Simulation summary

| Crystal | Space group | System | Theory | Remark | Result | observed |
|---|---|---|---|---|---|---|
| KRb2Ag3BiSb | R3m | - | HSE06 | doubtful | electron effective mass 0.21 m_e | - |
| CClN | I4mm | - | HSE06+D3(BJ) | - | computed band gap 7.03 eV | - |
| AgBC4As4 | P-43m | - | G0W0+BSE | - | median energy of optical transitions 7.141 eV | - |
| CaGeTe2 | Imma | - | HSE06 | - | ρ_calc 5.132 g/cc; average nearest-neighbor distance ⟨dNN⟩ 3.060 Å; lattice parameter a 8.744 Å; lattice constant b 12.39 Å; lattice constant c 8.788 Å | - |
| Zr2SeS | P-3m1 | - | HSE06 | - | computed band gap 0.00 eV | - |
| Sc6Fe3Zn3BC2 | C2/m | - | N12 | doubtful: it includes the strain energy of another functional's geometry | E_form -0.33 eV per atom | - |
| ScYSe3 | P21/m | - | r²SCAN | - | total (electronic + ionic) dielectric constant 15.7 | - |
| Rb2Pt3S4 | Fmmm | biaxially strained by -2% in the (001) plane | PBEsol | - | lattice parameter a 6.254 Å; lattice constant b 10.63 Å; lattice constant c 13.12 Å; ρ_calc 6.737 g/cc; average nearest-neighbor distance ⟨dNN⟩ 2.606 Å; minimum first-shell coordination distance d_min of Rb 3.551 Å | Rb2Pt3S4 (Fmmm): a = 6.39, b = 10.84, c = 13.3 Å (diffraction, on the paper's own axes) |
| orthorhombic YCrO3 | - | uniaxial ε_[100] = +1.6%, ε⊥ = 0 | HSE06 | not the ground state | computed band gap 4.00 eV | - |
| LiGeBiSe3 | P3m1 | - | MACE-MPA-0 (machine-learned potential) | - | lowest optical phonon frequency at Γ (imaginary shown as negative) 50.56 cm-1 | - |
| MoO3-II | - | biaxially strained by -0.5% in the (001) plane | MS-B86bl | - | computed Eg^dir 2.920 eV | MoO3 (orthorhombic alpha-MoO3, Pnma): smallest direct gap 3.2 eV (nanostructure, diffuse reflectance spectroscopy) |
| MgLa2ZrO6 | R-3 | - | r²SCAN | - | E_form -3.65 eV per atom | - |
| Ga2Al4As5P | P3m1 | - | LDA | - | cell volume per atom 21.9 Å^3/atom | - |
| Tl2NbBr4I2 | I4/mmm | - | r²SCAN | - | ρ_calc 5.772 g/cc; average nearest-neighbor distance ⟨dNN⟩ 2.864 Å; lattice parameter a 7.394 Å; lattice constant c 11.32 Å; mean distance d_avg of the 12 nearest atoms from the Tl site 3.801 Å | - |
| Mn4GaZn | Cmmm | - | r²SCAN | doubtful: a missing or small moment may come from starting with too little spin, or none | E_form 0.26 eV per atom | - |
| Hf2Pt2GaBi | P-4m2 | - | SCAN | doubtful: it includes the strain energy of another functional's geometry | E_form -1.06 eV per atom | - |